Simulation summary

| Formula | Space group | Method | Volume per atom [Å³/atom] | expt. |
|---|---|---|---|---|
| cubic LiCoV4O8 | F-43m | DFT (r2SCAN) | 10.1 | - |
| orthorhombic LiPt3 | Cmmm | DFT (r2SCAN) | 14.4 | - |
| tetragonal RbPdGa4Ge2 | P4/mmm | r²SCAN+rVV10 | 20.1 | - |
| Nd4Si4O5N6 | P213 | DFT (r2SCAN) | 13.9 | - |
| monoclinic V16Mo16O87Se | Cm | r²SCAN+rVV10 | 13.6 | - |
| monoclinic AgMo3O10 | P2/c | r²SCAN+U | 13.6 | - |
| trigonal YSbBr3 | P-3 | r²SCAN+rVV10 | 35.0 | - |
| monoclinic K3BiO | Cm | r²SCAN+rVV10 | 31.3 | - |
| spinel CoO2 | - | DFT (r2SCAN) | 10.1 | CoO2 (Cm): volume = 10.12 Å³/atom (diffraction) |
| orthorhombic BiSbSeS2 | Pnma | HSE06+D3 | 24.4 | - |
| tetragonal KPb4Sn10MoTe16 | P4/mmm | r²SCAN+rVV10 | 32.3 | - |
| monoclinic ScAl7N8 | Cm | DFT (r2SCAN) | 10.9 | - |
| orthorhombic K3PtHS2O6Cl2 | Cmc2_1 | DFT (r2SCAN) | 18.4 | volume = 18.66 Å³/atom (diffraction) |
| monoclinic MoZn4In8Sn3Sb15O | Pm | r²SCAN+rVV10 | 31.1 | - |
| tetragonal Hf5H4S2 | I4/mmm | DFT (r2SCAN) | 13.3 | - |
| monoclinic Zn20Al19As18P3S20 | Cm | r²SCANh | 21.1 | - |
| trigonal V3Mo3Te2Se10 | P31m | DFT (r2SCAN) | 22.7 | - |
| triclinic Y10O9(O2)6 | P1 | r²SCAN+rVV10 | 12.6 | - |
| BaTa2O6 | Pbam | DFT (r2SCAN) | 13.9 | - |
| Mo2AlB2 | I-4m2 | DFT (r2SCAN) | 11.1 | - |
| orthorhombic AgCu2AsS4 | Pmn2_1 | HSE06+D3 | 18.9 | - |
| tetragonal Ta13InS2 | P4/mmm | DFT (r2SCAN) | 18.6 | - |
| B2 IrAl | Pm-3m | DFT (r2SCAN) | 13.4 | - |
| orthorhombic Ca2ScAlO5 | Pnma | hybrid DFT (HSE06) | 12.7 | - |